Task: estimate the DFT-LDA result for InBN2 [P-6m2, No. 187].
Answer: heat of formation 0.96 eV/atom

Task: estimate the GGA-PBE result for Mg2CdZnO4 [P4mm, No. 99] (remark: doubtful: it includes the strain energy of another functional's geometry).
Answer: heat of formation -1.82 eV/atom

Task: estimate the rSCAN result for IrWO5 [Amm2, No. 38] (+1.6% biaxial strain in the (001) plane).
Answer: calculated electronic band gap 0.00 eV

Task: estimate the MACE-MPA-0 (machine-learned potential) result for HfZrTi2S8 [P422, No. 89].
Answer: frequency of the lowest Γ-point optical mode (negative values denote imaginary frequencies) -93.48 cm^-1

Task: estimate the GGA-PBE result for Li18Si3Ge5 [P3m1, No. 156].
Answer: heat of formation -0.31 eV/atom

Q: What does r²SCAN give for cubic BaSnO3 (+3% biaxial strain in the (111) plane)?
A: The volume is 14.8 Å³ per atom.
Measurements on unstrained BaSnO3 (Pm-3m) find a volume of 13.87 Å³/atom (diffraction).

Task: estimate the r²SCAN result for Ir2PtPdSi4 [Pm] (-0.8% biaxial strain in the (001) plane).
Answer: distance from Pt to its farthest first-shell neighbor 3.002 Å and perpendicular strain ε⊥ along the (001) normal 0.658 %

Q: What does GGA-PBEsol give for Ta2MoZn [Fm-3m, No. 225] (remark: doubtful)?
A: The DOS(EF) is 0.184 states/eV per atom and the Fermi-surface average of vF is 2.644 10⁵ m/s.

Q: What does r²SCAN give for Ba2CuS3 [P-6, No. 174]?
A: The electronic DOS in a window of about ±0.2 eV centered on the Fermi energy is 1.024 states/eV per atom.

Q: What does GGA-PBE give for delafossite CuAlO2 [R-3m, No. 166] (+2.4% biaxial strain in the (0001) plane)?
A: The static dielectric constant κ is 9.7.
As measured, unstrained CuAlO2 (R-3m) has a static permittivity of 5.5 (single crystal, along c, polarized infrared reflectance).

Task: estimate the GGA-PBE result for Hf3PtS8 [R-3m, No. 166].
Answer: volume 22.3 Å³ per atom

Task: estimate the DFT-LDA result for a two-dimensional structure of GeSe2 (on the lattice of HfSe2).
Answer: vacuum work function 6.11 eV

Q: What does PBEsol+D3 give for LiO4I [I41/a, No. 88] (remark: doubtful: the cell is unstable against strain in DFT)?
A: The modulus of rigidity (Hill average) is 11.79 GPa, the E_Hill is 32.71 GPa, the elastic constant C11 is 80.37 GPa, the elastic constant C12 is 42.42 GPa, the elastic constant C13 is 31.35 GPa and the elastic constant C33 is 67.87 GPa.

Task: estimate the SCAN result for a two-dimensional structure of In3GaTe2Se2 (-2% uniaxial strain in its plane, at right angles to a shortest lattice vector) (remark: doubtful).
Answer: electron affinity 4.26 eV

Q: What does PBE+D3(BJ) give for TiSSe [P-3m1, No. 164]?
A: The heat of formation is -1.14 eV/atom.

Task: estimate the MACE-MPA-0 (machine-learned potential) result for WS3 [I4/mcm, No. 140] (at 3 GPa) (remark: doubtful: it includes the strain energy of another functional's geometry).
Answer: ΔH relative to P4/nmm -195.7 meV atom⁻¹

Q: What does MACE-MPA-0 (machine-learned potential) give for AgAuCuBi [P3m1]?
A: The volume is 20.6 Å³ per atom.

Task: estimate the vdW-DF result for Li2TaNbO6 [C2/m, No. 12].
Answer: direction-averaged hole mass mh (harmonic mean) 1.676 m_e

Q: What does GGA-PBE give for ZrWO4F2 [Pmmm, No. 47]?
A: The heat of formation is -2.64 eV/atom.

Task: estimate the PBE+D3(BJ) result for AuBr [P42/ncm, No. 138].
Answer: a-axis lattice constant 4.187 Å, unit-cell parameter c 12.42 Å, theoretical density 8.446 g/cc, average nearest-neighbour interatomic distance 2.492 Å, smallest first-neighbour distance of bromine 2.492 Å and distance from Br to its farthest first-shell neighbor 2.492 Å
Experiment gives AuBr (P42/ncm) a = 4.296, c = 12.146 Å (diffraction). Experiment gives AuBr (phase not stated) a density of 7.9 g/cm³.

Task: estimate the r²SCAN result for Zn3InAlO6 [R3m, No. 160].
Answer: heat of formation -1.85 eV/atom

Task: estimate the PBE+D3 result for B4N3As [P-6m2, No. 187] (on the lattice of B4N3P).
Answer: calculated electronic band gap 0.50 eV

Q: What does GGA-PBE give for Ta2RuFe [P4/mmm, No. 123]?
A: The magnetic moment is 0.35 μB/atom.

Task: estimate the HSE03 result for K2RhF6 [P-3m1].
Answer: calculated electronic band gap 1.76 eV

Task: estimate the EAM (force field) result for gamma TiAl (-2% uniaxial strain along [100]).
Answer: E_strain 3.978 meV atom⁻¹ and σ_uniaxial (tensile > 0) -3.911 GPa

Q: What does PET-OMat-S (machine-learned potential) give for ScTaGe4 [F222, No. 22] (-0.8% uniaxial strain along [100])?
A: The E_strain is 0.678 meV atom⁻¹ and the σ_uniaxial (tensile > 0) is -1.597 GPa.

Q: What does GGA-PBEsol give for a sheet of CuSe (remark: without LO-TO splitting)?
A: The maximum zone-center phonon frequency (no LO-TO splitting) is 237 cm^-1.

Task: estimate the GGA-PBEsol result for VO2 [Pnma, No. 62].
Answer: magnetic moment 0.33 μB/atom

Task: estimate the PET-MAD-S 1.6 (machine-learned potential) result for W3MoO12 [Pmm2, No. 25] (-0.8% biaxial strain in the (001) plane).
Answer: frequency of the lowest Γ-point optical mode (negative values denote imaginary frequencies) -109.9 cm^-1

Task: estimate the DFT-LDA result for wurtzite MgTe [P63mc, No. 186].
Answer: elastic constant C33 60.24 GPa, elastic constant C44 10.09 GPa, polycrystalline Poisson's ratio ν (Hill average) 0.364, isotropic aggregate VP 3.740 km/s, shear sound speed (polycrystalline) 1.728 km/s and Debye temperature from elastic constants 181.6 K

Q: What does PBE+U give for Cs3K3CoO4 [P63mc, No. 186]?
A: The heat of formation is -1.19 eV/atom.

Q: What does GGA-PBE give for vacancy-ordered double perovskite Cs2TeCl6 [Fm-3m, No. 225]?
A: The volume is 34.4 Å³ per atom.
Measurements on it find a volume of 31.69 Å³/atom (diffraction).